Computed values

With PBEsol, we obtain for Ba2SrIrO6 (Fm-3m) (remark: not the ground state) a heat of formation of -2.13 eV per atom.

With PBEsol, we obtain for a two-dimensional structure of HfSeTe an E_vac − EF of 4.81 eV.

With rev-vdW-DF2, we obtain for Ge₂Sc₂Te₅ (P3̄m1) (-2.25% (0001) biaxial strain) a cell parameter a of 4.074 angstrom, a c-axis length of 17.34 angstrom, a ρ_calc of 5.814 g/cm3, a mean nearest-neighbor separation of 2.894 angstrom, a minimum first-shell coordination distance d_min of Sc of 2.826 angstrom and a d_max from Sc to its first coordination shell of 3.041 angstrom.

Calculations on WC-type NTa with PBE (remark: without LO-TO splitting) yield a highest phonon wavenumber at q = 0 (without LO–TO splitting) of 528 1/cm.

Calculations on Cu₂In (P6₃/mmc) (lattice fixed to that of Au₂In) with WC yield a density of states within about 0.2 eV of the Fermi energy of 0.290 states/eV per atom.

With LDA, we obtain for Br₆CdCs₂Pb (Pmm2) (+1.2% [010] uniaxial strain) a calculated energy gap of 0.44 eV.

With HSE06@PBE, we obtain for Al₂In₄P₅Sb (Pm) (-4.5% [001] uniaxial strain) a calculated minimum direct band gap of 1.141 eV.

Calculations on wurtzite AsIn with PBEsol (remark: without LO-TO splitting) yield a highest phonon wavenumber at q = 0 (without LO–TO splitting) of 218 1/cm. Measurements on AsIn (P63mc) find a highest zone-centre phonon of 217.2 cm⁻¹ (nanostructure, 78 K, Raman scattering).

Calculations on LiMn₄NaS₈ (F4̄3m) with PBEsol (remark: doubtful) yield a density of states within about 0.4 eV of the Fermi energy of 0.491 states/eV per atom and a spin polarization around the Fermi energy of -84.69 %.

Calculations on OZn with CHGNet 0.3.0 (machine-learned potential) yield a GH of 32.71 GPa, a VRH-averaged elastic modulus E of 90.06 GPa, an elastic stiffness coefficient c11 of 167.9 GPa, an elastic stiffness coefficient c12 of 107.3 GPa, an elastic stiffness coefficient c13 of 91.17 GPa and an elastic stiffness coefficient c33 of 178.5 GPa. In experiments on it, the shear modulus is 44.2 GPa, the Young's modulus is 123.6 GPa (single crystal, 298 K), the C11 is 209.7 GPa (single crystal), the C12 is 120 GPa (zincite, single crystal, 298 K), the C13 is 105 GPa (wurtzite) and the C33 is 210.9 GPa (zincite, single crystal, 298 K).

Calculations on CNTiW (R3m) with PW91 yield a density of states within about 0.2 eV of the Fermi energy of 0.336 states/eV per atom and a mean Fermi speed of 6.104 10⁵ m/s.

Calculations on In₃P₂Sb (Imm2) with PBE+D3(BJ) (remark: doubtful) yield a Debye temperature ΘD from the average sound velocity of 247.7 K.

With GFN1-xTB (tight binding), we obtain for AsB (P6₃/mmc) (remark: doubtful: it relaxed to a cell whose proportions differ from the given one's by over 8%) a volume per atom of 11.5 Å^3/atom. Experimentally, AsB (F-43m) has a volume of 13.63 Å³/atom (diffraction).

With PBEsol, we obtain for AsBiCl₁₂K₄ (R3̄m) a volume per atom of 27.8 Å^3/atom.

Calculations on Al₄Cu₃LiO₈ (C2) (-1.5% (010) biaxial strain) with r2SCAN yield an average electron effective mass of 0.62 m0.

Calculations on YSc4N5 (Immm) (-1.6% biaxial strain in the (001) plane) with PBEsol yield a volume per atom of 11.5 Å^3/atom.

With PBEsol, we obtain for Si2GeC (Cm) a cell parameter a of 12.60 angstrom, a b lattice parameter of 3.451 angstrom, a c-axis length of 6.121 angstrom, a ρ_calc of 3.885 g/cm3, a mean nearest-neighbor separation of 2.039 angstrom and a β (conventional cell) of 115.2 deg.

Calculations on O₂Si (P6₂22) (+3% biaxial strain parallel to (101̄0), zero out-of-plane strain) with HSE06@PBE yield a calculated minimum direct band gap of 7.194 eV. As measured, unstrained O2Si (P42/mnm) has an optical gap of 8.75 eV (single crystal, 290 K, optical absorption threshold).

With PBEsol, we obtain for Ge₇Si (C2/m) (+1% (001) biaxial strain) a d_max from Ge to its first coordination shell of 2.485 angstrom and an out-of-plane strain ε⊥ for the (001) orientation of -0.460 %.

Calculations on NbTi2W3N6 (P3m1) with RPBE yield a volume per atom of 10.3 Å^3/atom.

Calculations on a two-dimensional structure of Se₂V with PBEsol yield a cell parameter a of 3.261 angstrom, a mean nearest-neighbor separation of 2.457 angstrom, a thickness d from the bottommost to the topmost atom of 3.157 angstrom, a minimum first-shell coordination distance d_min of V of 2.457 angstrom and a d_max from V to its first coordination shell of 2.457 angstrom.

With HSE06, we obtain for rutile O₂Ti (strained +3.6% in shear between [110] and [001]) a calculated energy gap of 3.29 eV. Measurements on unstrained O2Ti (rutile, P42/mnm) find a band gap of 3.03 eV.

With PBEsol, we obtain for BaO₃Ti (Amm2) (remark: doubtful) a lowest ω_opt(Γ) (< 0 if imaginary) of -76.96 1/cm.

With PBEsol, we obtain for NbP (P6₃/mmc) (starting from the wurtzite structure) a volume per atom of 18.9 Å^3/atom.

Calculations on PdSi₂Tl₂ (P3̄m1) with revPBE yield a density of states within about 0.2 eV of the Fermi energy of 0.340 states/eV per atom.

With LDA, we obtain for Hg₂STe (P3m1) (+2% (0001) biaxial strain) an E(ε) − E(0) of 5.778 meV atom⁻¹ and a half-trace of the in-plane stress tensor (compression negative) of 1.616 GPa.

Calculations on Ti3CuAl2 (P2/m) (-1% biaxial strain in the (001) plane) with PBE yield a density of states within about 0.2 eV of the Fermi energy of 1.023 states/eV per atom, a spin polarization around the Fermi energy of -9.45 %, a maximum atom-resolved spin moment of 0.292 Bohr magnetons, an E(ε) − E(0) of 2.474 meV atom⁻¹ and a half-trace of the in-plane stress tensor (compression negative) of -2.429 GPa.

With PBE+D3, we obtain for chalcopyrite MgSiP2 (I-42d) (+3% biaxial strain in the (001) plane, other dimensions held) an average electron effective mass of 0.37 m0.

With PET-OMat-S (machine-learned potential), we obtain for AsIn₃P₂ (I4̄m2) a B0 of 54 GPa.

Calculations on InN₆Sc₂Y₃ (Cm) with PBEsol yield a calculated minimum direct band gap of 0.876 eV.

With r2SCAN, we obtain for CdCo2O4 (Fd-3m) a net magnetization of 0.00 μB per atom.

With r2SCAN, we obtain for C₂NbTa (P4/mmm) a heat of formation of -0.71 eV per atom.